- orthorhombic Ru2In3Pb (Pmna): r2SCAN+SOC calculated energy band gap 0.00 eV
- cubic Sr3SiO (Pm-3m), keeping the Ca3SiO lattice: HSEsol calculated energy band gap 0.00 eV [measured: unstrained Sr3SiO (Pnma): band gap = 0.84 eV (powder, diffuse reflectance)]
- anti-ReO3 Cu3N: PBEsol (remark: doubtful: the gap is so narrow that the bands may be crossed or inverted) calculated energy band gap 0.02 eV [measured: band gap = 1.75 eV]
- tetragonal Ti4FeZn (P4/mmm): HSE06 calculated energy band gap 0.00 eV